| formula | space group | system | theory | remark | net spin moment [μ_B/atom] | measured |
|---|---|---|---|---|---|---|
| VMoO5 | P4/n, No. 85 | - | r2SCAN+D3(BJ) | - | 0.14 | - |
| B2 CoFe(110) surface | Pm-3m, No. 221 | 8.0 Å thick layer | DFT (PBE) | - | 2.27 | - |
| MnCo3 | P4/mmm | (110) surface, 3.9 Å film | DFT (PBEsol) | - | 2.19 | - |
| Cr2I5Cl | - | 2D sheet | revPBE | - | 0.75 | - |
| Fe2O3(0001) surface | R-3c, No. 167 | 8.9 Å thick layer | DFT (PBE) | - | 1.19 | - |
| cubic K2CrF6 | - | - | PBE+U | - | 0.22 | - |
| RuAg2 | Fm-3m | (111) surface, 3.6 Å film | DFT (PBE) | - | 0.67 | - |
| TiVO4 | P-421m | (100) surface, 4.6 Å film | WC | - | 0.16 | - |
| rock salt EuO | - | - | r2SCAN meta-GGA | - | 3.48 | saturation moment per atom = 3.4 μB (ground state) |
| Ni2MnIn | Fm-3m | - | RPBE | - | 1.07 | saturation moment per atom = 1.143 μB (low-temperature magnetization) |
| CoCu2(111) surface | Fm-3m, No. 225 | 9.6 Å thick layer | DFT (PBE) | doubtful: the cells may differ in a second way, such as a distortion that only some of them made, so their differences needn't come from the stated change | 0.61 | - |
| NiO(110) surface | Fm-3m, No. 225 | 4.4 Å thick layer | DFT (PBEsol) | not the ground state; doubtful | 0.06 | - |
| CoAg | R-3m, No. 166 | - | DFT (PBEsol) | - | 0.82 | - |
| BaSrRuSnO6 | I-4, No. 82 | - | RPBE | - | 0.20 | - |
| awaruite (Ni3Fe) | - | (111) surface plane, 6.0 Å thick layer | DFT (PBEsol) | - | 1.27 | - |
| NiAg | P4/mmm, No. 123 | - | revPBE | - | 0.15 | - |
| NaCrSe2(11-20) surface | R-3m, No. 166 | 7.4 Å thick layer | DFT (PBE) | - | 0.75 | - |
| LaFeGe3 | I4mm | (100) surface, 4.3 Å film | DFT (PBEsol) | - | 0.46 | - |
| CuCrS2 | R3m | (11-20) surface, 3.5 Å film | SCAN | - | 0.75 | - |
| MgTiAgTl | - | (110)-oriented slab, roughly 10 Å in thickness, outermost Tl sites occupied by Pb | r2SCAN meta-GGA | - | 0.37 | - |
| L10 MnGa(110) surface | P4/mmm, No. 123 | 5.8 Å thick layer | AM05 | - | 1.54 | - |
| Ti3VO8 | Cm, No. 8 | - | WC | - | 0.08 | - |
| face-centered cubic Co(111) surface | - | 8.1 Å thick layer | DFT (PBEsol) | - | 1.70 | - |
| NiAs-type CrSb(10-10) surface | - | 6.8 Å thick layer | DFT-LDA | - | 1.49 | - |